Computed values

- Sn2SiC [P3m1], +1% uniaxial strain along [0001]: LDA (remark: without LO-TO splitting) top optical phonon 541 cm-1
- NiAlGa [Amm2]: r²SCAN (remark: without LO-TO splitting) top optical phonon 394 cm-1
- KTaN2 [I-42d]: PET-MAD-S 1.6 (machine-learned potential) (remark: without LO-TO splitting) top optical phonon 941 cm-1
- LaNi3Cu2 [P6/mmm], +1.2% biaxial strain in the (0001) plane: r²SCAN (remark: without LO-TO splitting) top optical phonon 291 cm-1
- Si4GeSn3 [Cmm2], +4.5% biaxial strain in the (001) plane, other dimensions held: r²SCAN (remark: without LO-TO splitting) top optical phonon 378 cm-1
- PbSe2 [I4/mcm], -0.75% biaxial strain in the (001) plane: LDA (remark: without LO-TO splitting) top optical phonon 260 cm-1
- Ti5MoAl2C4 [P-3m1]: PBEsol (remark: without LO-TO splitting) top optical phonon 681 cm-1
- VNi [P21/m], +1.6% uniaxial strain along [010], other dimensions held: SevenNet-l3i5 (machine-learned potential) (remark: without LO-TO splitting) top optical phonon 263 cm-1
- Ge2SeTe [R-3m]: PBEsol (remark: without LO-TO splitting) top optical phonon 174 cm-1
- Mg2C [Fm-3m], +3% biaxial strain in the (001) plane, other dimensions held: vdW-DF-cx (remark: without LO-TO splitting) top optical phonon 366 cm-1
- ilmenite-type MgGeO3, +1.5% biaxial strain in the (10-10) plane: MACE-MPA-0+D3(BJ) (machine-learned potential) (remark: without LO-TO splitting) top optical phonon 665 cm-1; vs observed: unstrained MgGeO3 (R-3): highest zone-centre phonon 722 cm⁻¹ (powder, Raman and infrared spectroscopy)
- Ta2Nb2C3 [R3m]: PET-MAD-S 1.6 (machine-learned potential) (remark: without LO-TO splitting) top optical phonon 659 cm-1
- Pd3Cd [Pm-3m]: PBEsol (remark: without LO-TO splitting) top optical phonon 209 cm-1
- TiMnRhGe [F-43m]: PBEsol (remark: without LO-TO splitting) top optical phonon 261 cm-1
- Sc3As2S [Immm]: PET-MAD-S 1.6 (machine-learned potential) (remark: without LO-TO splitting) top optical phonon 264 cm-1
- VRu2 [Immm]: MACE-MPA-0 (machine-learned potential) (remark: without LO-TO splitting) top optical phonon 184 cm-1
- BaHgSe2 [Amm2], -1% uniaxial strain along [100]: PBEsol (remark: without LO-TO splitting) top optical phonon 231 cm-1
- AgAuS2 [C2/m], +2% uniaxial strain along [100], other dimensions held: rVV10 (remark: without LO-TO splitting) top optical phonon 303 cm-1
- SrLaAu2P2 [P-3m1]: r²SCAN (remark: without LO-TO splitting) top optical phonon 243 cm-1
- 2H-WSe2, +3% shear strain between [11-20] and [0001]: rVV10 (remark: without LO-TO splitting) top optical phonon 290 cm-1; vs observed: unstrained WSe2 (P63/mmc): highest zone-centre phonon 310 cm⁻¹ (resonant Raman scattering)
- N [P63/mmc], at 1 GPa: PBEsol+D3(BJ) (remark: without LO-TO splitting) top optical phonon 2373 cm-1; vs observed: N2 (Pa-3) at ambient pressure: highest zone-centre phonon 2328 cm⁻¹ (Raman)
- YLu3Zr2P6 [Amm2], -1.5% biaxial strain in the (010) plane: PBEsol (remark: without LO-TO splitting) top optical phonon 377 cm-1
- Zr2NiSn [P21/m]: HSE06 (remark: without LO-TO splitting) top optical phonon 220 cm-1
- Nb3TiRh2 [P4mm], on the lattice of Hf3TiRh2: PET-OMat-S (machine-learned potential) (remark: without LO-TO splitting) top optical phonon 228 cm-1
- C15b ZrNi5: r²SCAN (remark: without LO-TO splitting) top optical phonon 399 cm-1
- Ba3TaN3 [Cmcm]: MACE-MPA-0 (machine-learned potential) (remark: without LO-TO splitting) top optical phonon 693 cm-1
- LaRu2GeP [I4mm], +2% biaxial strain in the (001) plane: HSE06 (remark: without LO-TO splitting) top optical phonon 339 cm-1
- Zr3TaSi4 [Pm]: MACE-MPA-0 (machine-learned potential) (remark: without LO-TO splitting) top optical phonon 379 cm-1
- In2SnTe [I-42d]: PBEsol (remark: without LO-TO splitting) top optical phonon 191 cm-1
- Pb2CaBiBr2Cl [P4/mmm]: HSE06 (remark: without LO-TO splitting) top optical phonon 191 cm-1
- HfNbC [R3m]: PBEsol (remark: without LO-TO splitting) top optical phonon 640 cm-1
- ScHfSnN [P-6m2]: SevenNet-0 (machine-learned potential) (remark: without LO-TO splitting) top optical phonon 416 cm-1